Calculated properties

Bi2TeSe [P3m1] by PBE+D3(BJ) => atomic volume 31.2 A^3/atom
FeTaO4 [P21/c] by GGA-PBEsol (remark: not the ground state) => atomic volume 11.2 A^3/atom
B20 PtAl by PET-OMat-S (machine-learned potential) => atomic volume 14.8 A^3/atom
NiPd2PtSi4 [Pm] by GGA-PBE => atomic volume 14.5 A^3/atom
Mo2W2Se7Te [P3m1] by GFN1-xTB (tight binding) => atomic volume 19.2 A^3/atom
SnCdO2 [P4mm] by LDA => atomic volume 15.8 A^3/atom
BaGaBO3Cl2 [P63/m] by SevenNet-l3i5+D3(BJ) (machine-learned potential) => atomic volume 16.8 A^3/atom
tin dioxide [P42/nmc] by GGA-PBEsol => atomic volume 11.4 A^3/atom [measured: SnO2 (P42/mnm): volume = 11.92 Å³/atom (diffraction)]
NbTaC [P2/m], (001) in-plane biaxial strain of -0.5% by GGA-PBEsol => atomic volume 13.6 A^3/atom
Pd5La [P6/mmm], (0001) in-plane biaxial strain of -1.5% by r²SCAN => atomic volume 18.1 A^3/atom [measured: unstrained Pd5La (P6/mmm): volume = 17.97 Å³/atom (diffraction)]
SnZr2Ba3O9 [P-3m1] by SevenNet-l3i5 (machine-learned potential) => atomic volume 15.1 A^3/atom
Ga2InP3 [Cc] by PET-OMAD-S (machine-learned potential) => atomic volume 21.7 A^3/atom
AuInP2 [P-4m2] by GGA-PBE => atomic volume 23.1 A^3/atom
ZnCdSSe [P3m1], (0001) in-plane biaxial strain of -0.5% by PET-OMat-S (machine-learned potential) => atomic volume 24.7 A^3/atom
MoW3S2Se6 [Pm] by PBE+D3(BJ) => atomic volume 19.3 A^3/atom
InYSc2O6 [Cm] by LDA => atomic volume 12.6 A^3/atom
NaLiFe2F6 [Amm2], -1% uniaxial strain along [001] by GGA-PBEsol => atomic volume 10.6 A^3/atom
Bi4Mn2CaBa [P4mm] by SevenNet-l3i5 (machine-learned potential) (remark: not the ground state) => atomic volume 30.0 A^3/atom
Co9Fe [P-6m2], +1.5% strain applied along the [1-100] axis by MEAM (force field) => atomic volume 11.2 A^3/atom
ReV2Sr3O9 [C2] by PBE+U => atomic volume 12.6 A^3/atom
PdSn [Pnma] by AM05 => atomic volume 19.1 A^3/atom [measured: volume = 18.74 Å³/atom (diffraction)]
AlInAsSb [R3m] by SevenNet-l3i5 (machine-learned potential) => atomic volume 29.9 A^3/atom
PdNiGeSi [Pmn21], +1.5% biaxial strain in the (001) plane by GGA-PBE => atomic volume 14.7 A^3/atom
cadmium telluride by GGA-PBE => atomic volume 36.1 A^3/atom [measured: volume = 34.01 Å³/atom (diffraction)]
Pb3BiRb2 [R-3m] by revPBE => atomic volume 40.3 A^3/atom
PtNi2 [I4/mmm] by r²SCAN => atomic volume 12.3 A^3/atom
MgZnO2 [P4/mmm], +1.5% biaxial strain in the (001) plane by vdW-DF-cx => atomic volume 9.9 A^3/atom
α-quartz beryllium fluoride by r²SCAN => atomic volume 10.8 A^3/atom [measured: volume = 11.21 Å³/atom (100 K, diffraction)]
A-gadolinium oxide by rigid-ion Morse (force field) => atomic volume 14.9 A^3/atom [measured: Gd2O3 (Ia-3): volume = 15.70 Å³/atom (diffraction)]
CoFe2 [Fmmm], -2% biaxial strain in the (001) plane by GGA-PBE => atomic volume 11.2 A^3/atom
hcp aluminum [P63/mmc], (0001) in-plane biaxial strain of -0.5% by GGA-PBE => atomic volume 16.5 A^3/atom [measured: unstrained Al (Fm-3m): volume = 16.60 Å³/atom (diffraction)]
SnTiPb2O6 [Fm-3m], -2% strain applied along the [110] axis by MACE-MPA-0 (machine-learned potential) => atomic volume 13.2 A^3/atom